crystal	symmetry	functional	remark	mean atomic volume [Å3/atom]	expt.
WTa2HfC4	P2/m, monoclinic	HSE	-	11.1	-
HfZr3Nb2V2N8	P1	MACE-MPA-0 (machine-learned potential)	-	11.2	-
CrBO4	I-4, tetragonal	SevenNet-l3i5 (machine-learned potential)	-	13.2	-
AuIn2	I4/mcm	PET-OMat-S (machine-learned potential)	doubtful: it relaxed to a cell whose proportions differ from the given one's by over 8%	23.6	AuIn2 (Fm-3m): volume 22.91 Å³/atom (diffraction)
HgCoZr	P-62m, hexagonal	MACE-MPA-0 (machine-learned potential)	-	17.6	-
SnZrS3Se	Pmn21, orthorhombic	PET-OMat-S+D3(BJ) (machine-learned potential)	-	23.2	-
BaCa2Mg	P4/mmm	r2SCAN+SOC	-	42.5	-
CoPS	Pmn21	MACE-MPA-0 (machine-learned potential)	-	13.6	-